cadmium dichloride (CdCl2) in R-3m (+1.5% axial strain along [1-100] at fixed cross-section) was studied in LDA (remark: without LO-TO splitting), where its top optical phonon equals 235 cm-1.
ordered ZnSn0.5Ge0.5N2 in Pc was studied in PET-OMat-S (machine-learned potential) (remark: without LO-TO splitting), where its top optical phonon equals 683 cm-1.
the manganese lead oxide MnPbO4 in Cmmm was studied in PET-OMat-S (machine-learned potential) (remark: without LO-TO splitting), where its top optical phonon equals 632 cm-1.
A sheet of molybdenum(IV) telluride (MoTe2) (-1% in-plane biaxial strain) was studied in LDA (remark: without LO-TO splitting), where its top optical phonon equals 297 cm-1.
Within MACE-MPA-0 (machine-learned potential), zinc-blende cadmium monoxide ((110) biaxial strain, ε∥ = +2%, ε⊥ = 0) (remark: without LO-TO splitting) is found to have a top optical phonon of 283 cm-1. In experiments on unstrained CdO (rocksalt, Fm-3m), the highest zone-centre phonon is 262 cm⁻¹ (infrared measurements).
Within LDA, ordered InP0.5As0.5 in P-4m2 (+1.5% axial strain in the [001] direction) (remark: without LO-TO splitting) is found to have a top optical phonon of 302 cm-1.
Within PBE, fluorite-type cobalt disilicide (at 6 GPa) (remark: without LO-TO splitting) is found to have a top optical phonon of 351 cm-1.
ordered In0.5Al0.5P0.5Sb0.5 in R3m (+1% axial strain in the [11-20] direction) was studied in PBE (remark: without LO-TO splitting), where its top optical phonon equals 397 cm-1.
Within LDA, HfTiSO in P3m1 (remark: without LO-TO splitting) is found to have a top optical phonon of 412 cm-1.
Within PBEsol, PbBr2 in P42/mnm (-0.5% biaxial strain in the (001) plane) (remark: without LO-TO splitting) is found to have a top optical phonon of 150 cm-1.
NiSb2 in Pnnm (+1.6% biaxial strain in the (010) plane, other dimensions held) was studied in r²SCAN (remark: without LO-TO splitting), where its top optical phonon equals 229 cm-1.
ZnTe in F-43m was studied in PET-OMat-S+D3(BJ) (machine-learned potential) (remark: without LO-TO splitting), where its top optical phonon equals 179 cm-1. Experiment gives it a highest zone-centre phonon of 177 cm⁻¹ (zinc blende, single crystal, 300 K, off-resonance Raman).
Within LDA, the zirconium silver zinc carbide ZrAgZnC2 in I-4m2 (remark: without LO-TO splitting) is found to have a top optical phonon of 664 cm-1.
AlB3P4 in Pmm2 (at 1.5 GPa) was studied in PBE+D3(BJ) (remark: without LO-TO splitting), where its top optical phonon equals 1027 cm-1.
ordered Mg0.5Hg0.5F2 in Cmmm (-1.6% equibiaxial strain in (100)) was studied in PBE (remark: without LO-TO splitting), where its top optical phonon equals 479 cm-1.
Within PET-OMAD-S (machine-learned potential), the tin platinum sulfide Sn3PtS8 in R-3m (remark: without LO-TO splitting) is found to have a top optical phonon of 327 cm-1.
Lu2In3Zn3 intermetallic in Pmm2 was studied in PET-OMAD-S (machine-learned potential) (remark: without LO-TO splitting), where its top optical phonon equals 160 cm-1.
the yttrium bismuth oxide Y2BiO2 in I4/mmm ((001) biaxial strain, ε∥ = +1.5%, ε⊥ = 0) was studied in PET-OMAD-S (machine-learned potential) (remark: without LO-TO splitting), where its top optical phonon equals 506 cm-1.
Within PBEsol, B1 indium mononitride (remark: without LO-TO splitting) is found to have a top optical phonon of 278 cm-1. Measurements on InN (F-43m) find a highest zone-centre phonon of 457 cm⁻¹ (film, Raman scattering).
Within r²SCAN, a sheet of germanium(II) telluride (GeTe) (-1% in-plane biaxial strain) (remark: without LO-TO splitting) is found to have a top optical phonon of 192 cm-1.
ordered Mg0.5Zn0.5S0.75Se0.25 in P3m1 (-1.6% equibiaxial strain in (0001)) was studied in PBEsol (remark: without LO-TO splitting), where its top optical phonon equals 387 cm-1.
AsGaPTl in Pmm2 was studied in AM05 (remark: without LO-TO splitting), where its top optical phonon equals 310 cm-1.
Within MACE-MPA-0 (machine-learned potential), the sodium zirconium indium carbide Na3Zr3In2C2 in P-4m2 (remark: without LO-TO splitting) is found to have a top optical phonon of 453 cm-1.
Within LDA, Ba3TiO5 in I4/mcm (remark: without LO-TO splitting) is found to have a top optical phonon of 776 cm-1.